Simulation summary

| formula | symmetry | theory | cell volume per atom [Å³ per atom] | lab value |
|---|---|---|---|---|
| AgScS2 | Fd-3m, cubic | r²SCAN+rVV10 | 19.1 | - |
| VO2F | P1 | r2SCAN | 12.4 | - |
| Y2Mg2Ru | I4/mmm | r²SCAN+rVV10 | 23.6 | - |
| LiSbS2 | Pmn2_1, orthorhombic | HSE06 | 24.1 | - |
| Li2Hg2GeTe5 | P1, triclinic | r2SCAN | 32.3 | - |
| HgZrO3 | R-3c, rhombohedral | r2SCAN | 13.3 | - |
| Hg3SnF6 | P-1, triclinic | rev-vdW-DF2 | 19.9 | - |
| KNa2 | Imma, orthorhombic | r2SCAN | 50.9 | KNa2 (P63/mmc): volume = 49.76 Å³/atom (diffraction) |